Computed values

Formula  Symmetry  Case  Functional  Remark  Result  experimental value
orthorhombic HfSnO4  Pmma  -4.5% equibiaxial strain in (100)  r2SCAN+D3(BJ)-ATM  -  harmonic mean of the directional hole effective masses 3.478 m₀; strain-induced change in total energy 62.99 meV per atom; average in-plane stress (σ_xx + σ_yy)/2 (tensile > 0) -11.62 GPa  -
chalcopyrite copper gallium telluride  I-42d  -  DFT (PBEsol)  -  harmonic mean of the directional hole effective masses 0.092 m₀; melting point 843.6 K  melting point 1143 K (chalcopyrite); CuGaTe2 (I-42d): hole mass 0.65 m_e (powder, doped, 300 K, density-of-states mass from measured Seebeck and Hall data)
hexagonal SnSiO4  P63mc  -  LDA+U  doubtful  harmonic mean of the directional hole effective masses 2.288 m₀  -
orthorhombic HfGe2SiO8  Imm2  under 4 GPa  rSCAN  -  harmonic mean of the directional hole effective masses 1.502 m₀  -